DFT results

Compound & Symmetry & Case & Method & Remark & Result & lab value \\
\hline
NiAl$_8$ & No. 139 & gallium-on-aluminum substitution (next to 11 Al and 1 Ni), on 1 of 24 sublattice sites & r2SCAN & - & near-Fermi-level density of states (DOS, window half-width ≈ 0.4 eV) 0.399 states/eV per atom & - \\
Mg$_3$Au$_2$Zn$_2$ & No. 65 & neutral gold vacancy, periodic cell with 28 atoms & r2SCAN & - & avg. 1NN radial relaxation around the defect (+ outward, − inward) 0.022 Å; maximum host-atom displacement 0.364 Å & - \\
MoSTe & P3m1 & Se substituting for S (site 1 of 3), 1 in 12 & r2SCAN+D3(BJ)-ATM+SOC & - & energy of substitution 0.3 eV & - \\
NpAu$_2$Si$_2$(100) slab & No. 139 & slab thickness = 4.2 Å & PBEsol & - & near-Fermi-level density of states (DOS, window half-width ≈ 0.2 eV) 1.530 states/eV per atom; spin polarization near the Fermi level 79.45 %; maximum spin magnetic moment on a single atom 3.855 Bohr magnetons & - \\
Rh(0001) slab & No. 166 & slab thickness = 6.5 Å & MEAM (force field) & - & surface energy γ 2.5 J m⁻² & - \\
NbPt2Pd6 & C2/m & - & PET-OMAD-S (machine-learned potential) & - & min. optical phonon freq. at Γ (imag. as negative) 106.1 cm⁻¹ & - \\
CrRh2 & Cmcm & (010) surface, 20.5 Å film & HSE06 & - & calculated band gap 0.0 eV & - \\
ordered InP$_{0.8}$As$_{0.2}$(100) slab & No. 82 & slab thickness = 4.7 Å & HLE16 & - & WF 5.1 eV & - \\
HfZrTi3N5 & R3m & neutral Ti-on-Hf antisite, 40-atom cell, from the pure elements & r2SCAN+D3(BJ)-ATM+SOC & doubtful: it includes the strain energy of another functional's geometry & defect formation enthalpy ΔH$_f$ -0.1 eV & - \\
Ta5NbMo6 & Immm & - & r2SCAN & - & near-Fermi-level density of states (DOS, window half-width ≈ 0.4 eV) 0.739 states/eV per atom & - \\
Sc$_5$CuSe$_2$S$_6$ & No. 160 & - & r2SCAN & - & directional harmonic mean hole mass ⟨1/m$_h$*⟩⁻¹ 1.089 m₀; Sc$_5$CuS$_8$–Sc$_5$CuSe$_8$ mixing energy (F$\bar{4}$3m endmembers as reference) 3.962 meV per atom & - \\
AgCuS(100) slab & No. 62 & slab thickness = 15.9 Å & r2SCAN+D3(BJ)-ATM & - & calculated band gap 0.4 eV & bulk AgCuS (room-temperature orthorhombic (beta), Cmc21): band gap 1.25 eV (powder, 300 K, diffuse reflectance) \\
Sc$_4$Pd$_2$AuGa & No. 166 & zinc-on-gallium substitution, on 1 of 4 sublattice sites & r2SCAN & - & near-Fermi-level density of states (DOS, window half-width ≈ 0.4 eV) 0.654 states/eV per atom & - \\
MgNi2Si2 & I4/mmm & (100) surface, 11.4 Å film & vdW-DF3-opt2 & - & near-Fermi-level density of states (DOS, window half-width ≈ 0.2 eV) 0.462 states/eV per atom & - \\
ordered FeGa$_{0.2}$Al$_{0.8}$ & No. 123 & - & HSE06 & doubtful & net magnetic moment μ 0.7 Bohr magnetons per atom & - \\
Li$_2$PdBr$_6$ & No. 162 & neutral lithium self-interstitial, periodic cell with 27 atoms & r2SCAN & - & calculated max. energy gap near E$_F$ 0.812 eV; calculated occupied-unoccupied gap 0.000 eV & - \\
MgPt$_3$O$_8$ & No. 166 & - & r2SCAN+D3(BJ) & - & average volume per atom 12 A^3/atom & - \\
Te & Pm-3m & (111) surface, 10.9 Å film & HSE06 & doubtful: the gap is so narrow that the bands may be crossed or inverted & calculated smallest direct gap 0.814 eV & bulk Te (trigonal, P3121): band gap 0.32 eV (quoted from earlier literature) \\
Hf$_4$ZrSe$_6$Te$_4$ & No. 156 & arsenic-on-tellurium substitution (site 2 of 4), on 1 of 12 sublattice sites & r2SCAN & - & near-Fermi-level density of states (DOS, window half-width ≈ 0.4 eV) 0.178 states/eV per atom & - \\
Pb$_6$SSe$_5$ & No. 12 & - & r2SCAN & - & ΔH$_f$ -0.7 eV per atom & - \\
Na$_3$H$_2$I & No. 71 & - & PBEsol & - & ΔH$_f$ -0.6 eV per atom & - \\
Mg$_2$Cd$_2$S$_3$Te(11$\bar{2}$0) slab & No. 160 & slab thickness = 6.3 Å & HSE06 & - & calculated band gap 2.8 eV & - \\
SrCa2Ir & Cmcm & neutral Ir vacancy, 24-atom cell, from the pure elements & PET-OMat-S (machine-learned potential) & - & defect formation enthalpy ΔH$_f$ 1.1 eV & - \\
ZrNbO$_4$(110) slab & No. 109 & slab thickness = 4.8 Å & SevenNet-0 (machine-learned potential) & - & surface energy γ 0.9 J m⁻² & - \\